formula, space group, case, measured, theory, remark, highest-frequency Γ mode without LO–TO splitting [cm⁻¹]
Rb2Ca2SbBi, P4mm, "+3% uniaxial strain along [100], other dimensions held", -, r²SCAN+D4, without LO-TO splitting, 193
tetragonal ordered Sc2Si0.5Ge0.5S, I-4m2, -, -, PET-OMat-S (machine-learned potential), without LO-TO splitting, 331
tetragonal SrSeO4 (strontium selenate), I4_1/a, "biaxial ε∥ = -0.75%, (001) plane", -, DFT-PBEsol, without LO-TO splitting, 850
orthorhombic ordered Hg0.5Zn0.5S0.5Te0.5, I2_12_12_1, -0.75% uniaxial deformation along [001], -, DFT-r2SCAN, without LO-TO splitting, 290
orthorhombic Au2BaP4, Fddd, "(010)-plane biaxial strain: +2%, cell clamped out of plane", -, PET-MAD-S 1.6 (machine-learned potential), without LO-TO splitting, 439
tetragonal TaTiGe, I4/mmm, -, -, HSE12s, without LO-TO splitting, 286
EuGe2-type barium disilicide, -, "biaxial ε∥ = -0.75%, (10-10) plane", "BaSi2 (orthorhombic, Pnma): highest zone-centre phonon 486 cm⁻¹ (film, Raman microscopy)", SevenNet-0 (machine-learned potential), without LO-TO splitting, 260
tetragonal Cu2BaAs2, P4/nmm, applied [001]–[100] shear of +3.6%, -, DFT-PBEsol, without LO-TO splitting, 201
Cd3Pt4Ag, I4/mmm, -, -, DFT-PBEsol, without LO-TO splitting, 182
orthorhombic SiH3Cl (monochlorosilane), Cmc2_1, pressure: 4 GPa, -, rVV10, without LO-TO splitting, 2309
hexagonal CsS, P-6m2, -, -, DFT-PBEsol, without LO-TO splitting, 454
trigonal Al3PBi2, P3m1, -, -, DFT (LDA), without LO-TO splitting, 415